{"compound": "Ge₂PbSn(112̄0) surface", "space_group": "R3m, No. 160", "system": "film thickness 8.9 Å", "method": "PBE+D3(BJ)", "remark": "doubtful: it includes the strain energy of another functional's geometry", "surface energy [J/m²]": 0.7}
{"compound": "NbMoTe4", "space_group": "P-6m2", "system": "Sb substituting for Te (next to 3 Mo), under +2.4% of biaxial strain in the (0001) plane, 6.25% Sb", "method": "rev-vdW-DF2", "lattice constant a [Å]": 3.690, "lattice constant c [Å]": 13.62, "mean distance from the doped site to its 3 nearest neighbours [Å]": 2.772, "change in volume per atom [%]": -0.502}
{"compound": "MoS₃Se₃W₂", "system": "2D sheet", "method": "DFT-PBEsol", "remark": "doubtful: the cell and its end members may not have kept one structure", "energy of mixing from WSSe and MoSSe as such sheets [meV/atom]": -1.945}
{"compound": "Al₂Si₂Sr(112̄0) surface", "space_group": "P3̄m1, No. 164", "system": "film thickness 8.4 Å", "method": "DFT-PBE", "ionization potential [eV]": 3.7}
{"compound": "In2Ga2AsSb3", "space_group": "P1", "system": "neutral Ga vacancy (next to 4 Sb), 32-atom cell", "method": "DFT-r2SCAN", "remark": "doubtful: the moment doesn't fit the electron count, so bands are partly filled on this k-mesh", "net spin moment of the cell [μB]": 0.500, "largest spin moment on one atom [μB]": 0.157}
{"compound": "GeN₄Si₂(010) surface", "space_group": "P2₁/m, No. 11", "system": "film thickness 7.4 Å", "method": "LAK", "ionization potential [eV]": 6.1}
{"compound": "ordered In₀.₅Ga₀.₅P₀.₅As₀.₅", "space_group": "Cm, No. 8", "system": "S substitutional on P (SP) (next to 3 Ga and 1 In), substituted fraction x = 1/8", "method": "DFT-r2SCAN", "remark": "doubtful: it includes the strain energy of another functional's geometry", "substitution energy [eV]": 0.2}
{"compound": "C54 Si₂Ti", "method": "DFT-PBE", "remark": "doubtful: it includes the strain energy of another functional's geometry", "energy of formation [eV per atom]": -0.6, "experiment": "formation enthalpy -170 kJ/mol (give or take 0.029, by high-temperature calorimetry)"}
{"compound": "hexagonal BaTiS3", "space_group": "P63/mmc", "method": "DFT-r2SCAN", "volume [Å³ per atom]": 23, "experiment": "volume 22.92 Å³/atom (diffraction)"}
{"compound": "MnSe", "space_group": "P-3m1", "system": "neutral Mn vacancy, 36-atom cell", "method": "DFT-PBEsol", "remark": "doubtful: the moment doesn't fit the electron count, so bands are partly filled on this k-mesh", "net spin moment of the cell [μB]": 4.674, "largest spin moment on one atom [μB]": 3.864}
{"compound": "In₂NP(112̄0) surface", "space_group": "P3m1, No. 156", "system": "film thickness 3.9 Å", "method": "DFT-PBE", "surface energy [J/m²]": 0.4}
{"compound": "In2SeS", "space_group": "Pm", "system": "sheet, 1 layer", "method": "r²SCAN+D3(BJ)", "mean distance to the nearest neighbour [Å]": 2.555, "height between the outermost atoms [Å]": 5.422, "lattice constant a [Å]": 3.941, "lattice constant b [Å]": 6.814}
{"compound": "Nb3AlC2", "space_group": "P63/mmc", "system": "neutral Nb vacancy (3-fold site), 48-atom cell, from the pure elements", "method": "DFT-PBEsol", "defect formation energy [eV]": 4.1}
{"compound": "Al₅Ta₃", "space_group": "P4/mmm, No. 123", "system": "Si substitutional on Al (SiAl) (next to 6 Al and 6 Ta), substituted fraction x = 1/20", "method": "DFT-PBE", "density of states within about 0.4 eV of the Fermi level [states/eV per atom]": 0.459}
{"compound": "Hf₃Si₈W", "space_group": "Amm2, No. 38", "system": "Zr substitutional on Hf (ZrHf) (site 2 of 2), substituted fraction x = 1/12", "method": "DFT-PBEsol", "remark": "doubtful: the cells may differ in a second way, such as a distortion that only some of them made, so their differences needn't come from the stated change", "density of states within about 0.4 eV of the Fermi level [states/eV per atom]": 0.365}
{"compound": "Cd₃Nb₂P₂Sb₂", "space_group": "Cmm2, No. 35", "method": "LAK", "remark": "doubtful: it includes the strain energy of another functional's geometry", "energy of formation [eV per atom]": 0.0}
{"compound": "ordered Ga₀.₅Al₀.₅P₀.₅Sb₀.₅", "space_group": "R3m, No. 160", "system": "Ge substitutional on Al (GeAl), substituted fraction x = 1/7", "method": "DFT-PBEsol", "lattice constant a [Å]": 4.123, "lattice constant c [Å]": 20.11, "mean distance from the doped site to its 4 nearest neighbours [Å]": 2.539, "change in volume per atom [%]": 0.473}
{"compound": "BeP₂Pb", "space_group": "R3m, No. 160", "method": "DFT-PBE", "calculated band gap [eV]": 0.0}
{"compound": "Ni2Au", "space_group": "C2/m", "system": "(100) surface, 6.5 Å film", "method": "DFT (LDA)", "net moment [μB per atom]": 0.4}
{"compound": "ordered In₀.₇₅Ga₀.₂₅Te₀.₃₇₅Se₀.₆₂₅", "space_group": "Pm, No. 6", "method": "r²SCAN+D3(BJ)", "volume [Å³ per atom]": 31}
{"compound": "BiSbSe₃", "space_group": "R3m, No. 160", "system": "2D sheet, 2-layer stack", "method": "HSEsol", "calculated smallest direct gap [eV]": 0.696}
{"compound": "Ge2SbAsTe5", "space_group": "P3m1", "system": "neutral Te vacancy (next to 3 Sb), 36-atom cell, from the pure elements", "method": "MACE-MPA-0 (machine-learned potential)", "remark": "doubtful: it includes the strain energy of another functional's geometry", "defect formation energy [eV]": 1.0}
{"compound": "Al₆IrNi₂Ru₃", "space_group": "P4mm, No. 99", "system": "Zn substitutional on Ni (ZnNi) (site 2 of 2), substituted fraction x = 1/4", "method": "DFT-PBEsol", "substitution energy [eV]": 1.2}
{"compound": "PtSiTi(001) surface", "space_group": "Pnma, No. 62", "system": "film thickness 11.0 Å", "method": "DFT (LDA)", "work function [eV]": 4.2}